DFT results

[BLYP+D3(BJ)-ATM] CdAs2 (I4122) (remark: without LO-TO splitting): highest Γ-point phonon frequency = 245 1/cm
[optB88-vdW] rhombohedral KMg4Sb3 (R-3m), (0001) plane strained biaxially by +3% (remark: without LO-TO splitting): highest Γ-point phonon frequency = 295 1/cm
[PET-OMat-S (machine-learned potential)] CoSn2 (I4/mcm), -1.2% uniaxial strain along [100] (remark: without LO-TO splitting): highest Γ-point phonon frequency = 215 1/cm
[PBEsol] rhombohedral CdHfN2 (R-3m), (0001) biaxial strain, ε∥ = +1.6%, ε⊥ = 0 (remark: without LO-TO splitting): highest Γ-point phonon frequency = 572 1/cm
[HSE06] trigonal LaZrAu2Ge2 (P-3m1) (remark: without LO-TO splitting): highest Γ-point phonon frequency = 198 1/cm
[PBEsol] tetragonal AlHCl (I4/mmm) (remark: without LO-TO splitting): highest Γ-point phonon frequency = 4139 1/cm
[HSE06] cubic MnRuPdAl (F-43m) (remark: not the ground state; without LO-TO splitting): highest Γ-point phonon frequency = 283 1/cm
[r2SCAN] monoclinic ordered Zn0.25Hg0.75Te0.25Se0.75 (Cm) (remark: without LO-TO splitting): highest Γ-point phonon frequency = 200 1/cm
[PET-OMAD-S (machine-learned potential)] orthorhombic ordered Nb0.25Ta0.75 (Immm), at 8 GPa (remark: without LO-TO splitting): highest Γ-point phonon frequency = 196 1/cm
[HSE06] tetragonal SrNi2Si2N (I4/mmm), +2% [100] uniaxial strain (remark: without LO-TO splitting): highest Γ-point phonon frequency = 951 1/cm
[optPBE-vdW] chalcopyrite AISe (I-42d) (remark: without LO-TO splitting): highest Γ-point phonon frequency = 191 1/cm; vs expt.: highest zone-centre phonon 219 cm⁻¹ (single crystal, polarised far-infrared reflectivity at room temperature)
[PBEsol] tau-manganese aluminum, +0.5% [100] uniaxial strain (remark: without LO-TO splitting): highest Γ-point phonon frequency = 343 1/cm
[r2SCAN] rhombohedral lanthanum gallium oxide (R-3c), +1.2% [1-100] uniaxial strain (remark: without LO-TO splitting): highest Γ-point phonon frequency = 711 1/cm
[PBEsol] rhombohedral ordered In0.5Al0.5P0.75As0.25 (R3m), uniaxial [0001] strain of +2%, laterally clamped (remark: without LO-TO splitting): highest Γ-point phonon frequency = 421 1/cm
[SevenNet-l3i5 (machine-learned potential)] SrZrO2S (P4mm) (remark: without LO-TO splitting): highest Γ-point phonon frequency = 479 1/cm
[vdW-DF2] Ag2HgSiS2Se2 (C2) (remark: without LO-TO splitting): highest Γ-point phonon frequency = 444 1/cm